Computed values

r2SCAN+rVV10 gives Pr2OS2 in P21/c a V/N of 21.9 A^3/atom.
Experimentally, Zn2P2O7 (C2/c) has a volume of 11.02 Å³/atom (350 K, diffraction). r2SCAN meta-GGA gives β-Zn2P2O7 in C2/m a V/N of 10.8 A^3/atom.
r2SCAN meta-GGA gives cubic AuRuSc2 in Fm-3m, no. 225 a V/N of 17.7 A^3/atom.
Experiment gives Rb2AgNbSe4 (Fddd) a volume of 32.20 Å³/atom (diffraction). r2SCAN meta-GGA gives Rb2AgNbSe4 in Fddd a V/N of 33.0 A^3/atom.